Within r²SCAN+rVV10, 1T-TaSe2 (+1.6% uniaxial strain along [11-20]) is found to have a mean density of states in a window of roughly ±0.2 eV centred on EF of 0.543 states/eV per atom, a ⟨vF⟩ of 5.051 10⁵ m/s, an E_strain of 2.229 meV per atom and a uniaxial stress (+ tensile, − compressive) of 1.973 GPa.
NbCu2 intermetallic [I4/mmm, no. 139] was studied in SevenNet-0 (machine-learned potential), where its B0 equals 115 GPa.
K2Na2MgZn3P4 [Fmm2] (+2% uniaxial strain along [100]) was studied in r²SCAN+D3(BJ)-ATM, where its volume per atom equals 21 Å³ per atom.
Y5InN6 [P2/m] (+2.4% biaxial strain in the (010) plane) was studied in r²SCAN+D3(BJ), where its volume per atom equals 15 Å³ per atom.
Within DFT (PBEsol), marshite (CuI) (remark: without LO-TO splitting) is found to have a highest Γ-point phonon frequency of 146 cm^-1. In experiments on it, the highest zone-centre phonon is 126 cm⁻¹ (300 K, inelastic neutron scattering).
Within r²SCAN+rVV10, ZrPdNiGa [F-43m] (on the lattice of ZrPdNiSn) is found to have a mean density of states in a window of roughly ±0.2 eV centred on EF of 0.729 states/eV per atom, a ⟨vF⟩ of 3.732 10⁵ m/s and a largest atomic spin magnetic moment of 0.000 μ_B.
Within PET-OMAD-S (machine-learned potential), HfWGeSi3 [P4mm] is found to have an elastic stiffness constant C44 of 141.9 GPa, a Poisson's ratio (Hill) of 0.224, an isotropic aggregate VP of 5.688 km s⁻¹, a polycrystalline transverse sound velocity of 3.390 km s⁻¹ and a Debye temperature from elastic constants of 453.9 K.
Within r²SCAN+rVV10, GaPOS3 [P1, no. 1] (-1.2% uniaxial strain along [001]) is found to have a calculated E_gap of 3.2 eV.